Simulation summary

At the vdW-DF3-opt2 level, C15 ZrV2 in Fd-3m shows a formation enthalpy of 0.04 eV per atom.
At the r2SCAN level, layered perovskite La2Ti2O7 in P21 shows a formation enthalpy of -3.62 eV per atom.
At the optB86b-vdW level, B6 Y1 in Pm-3m shows a formation enthalpy of -0.41 eV per atom.
According to PBEsol, Cd1 Cs1 Se3 Sm1 in Cmcm has a formation enthalpy of -1.36 eV per atom.
According to BLYP, Ag1 Cs2 S4 V1 in Fddd has a formation enthalpy of -1.10 eV per atom.
According to r²SCAN+D3, CsCl-type ScCu has a formation enthalpy of -0.27 eV per atom.
At the revPBE+D3 level, Ba1 Cu1 Dy2 O5 in Pnma shows a formation enthalpy of -2.70 eV per atom.
According to BEEF-vdW, YbTe in Fm-3m has a formation enthalpy of -1.53 eV per atom.
At the RPBE level, wurtzite BeO shows a formation enthalpy of -2.57 eV per atom. In the lab, it shows a formation enthalpy of -610 kJ/mol (298 K).
According to vdW-DF-cx, Cs1 In1 Te2 in C2/c has a formation enthalpy of -0.72 eV per atom.
According to vdW-DF-cx, cubic ZrO2 in Fm-3m has a formation enthalpy of -3.54 eV per atom. Measurements on ZrO2 (baddeleyite, P21/c) find a formation enthalpy of -1100.6 kJ/mol (298 K).
At the rev-vdW-DF2 level, B2 Ce1 Co3 in P6/mmm shows a formation enthalpy of -0.51 eV per atom.
At the r2SCAN level, cubic NaClO3 shows a formation enthalpy of -0.73 eV per atom. In the lab, NaClO3 (P213) shows a formation enthalpy of -365.8 kJ/mol (298 K).
At the vdW-DF-cx level, layered LiCoO2 in R-3m shows a formation enthalpy of -1.60 eV per atom. When it is measured, the formation enthalpy is -679.6 kJ/mol (powder, 300 K).
According to LAK, rutile-type FeF2 has a formation enthalpy of -2.59 eV per atom. Experimentally, it has a formation enthalpy of -711.3 kJ/mol, or -2.457 eV/atom (298 K).
At the BEEF-vdW, with its ensemble's spread level, NaB3O5 in P21/c shows a formation enthalpy of -2.38 eV per atom. As measured, NaB3O5 (P21/c) has a formation enthalpy of -2299.1 kJ/mol (monoclinic, 298 K).
At the r²SCANh level, IrGe in Pnma shows a formation enthalpy of -0.40 eV per atom. Experiment gives IrGe (Pnma) a formation enthalpy of -66.2 kJ/mol (by direct synthesis calorimetry).
At the r2SCAN level, Cu6 La4 Mn1 S10 in P-1 shows a formation enthalpy of -1.44 eV per atom.
At the optB88-vdW level, L21 Co2TiSn shows a formation enthalpy of -0.36 eV per atom. Measurements on Co2TiSn (Fm-3m) find a formation enthalpy of -154 kJ/mol, or -0.398 eV/atom (powder, 298 K, high-temperature direct synthesis calorimetry).
At the HSE06+D3 level, α-WCl6 shows a formation enthalpy of -0.94 eV per atom. When it is measured, the formation enthalpy is -603.2 kJ/mol.
According to r²SCAN+rVV10, CsCuZrS3 in Cmcm has a formation enthalpy of -1.52 eV per atom.
According to optB86b-vdW, Nowotny–Juza LiZnN has a formation enthalpy of -0.38 eV per atom. Measurements on LiZnN (F-43m) find a formation enthalpy of -137 kJ/mol, or -0.475 eV/atom (powder, high-temperature oxide melt drop solution calorimetry).
According to RPBE, B6 Ba1 in Pm-3m has a formation enthalpy of -0.42 eV per atom. When B6 Ba1 (Pm-3m) is measured, the formation enthalpy is -79.6 kcal/mol (298 K).
According to MS2, Ba3Ho2P4S16 in Pbcn has a formation enthalpy of -1.30 eV per atom.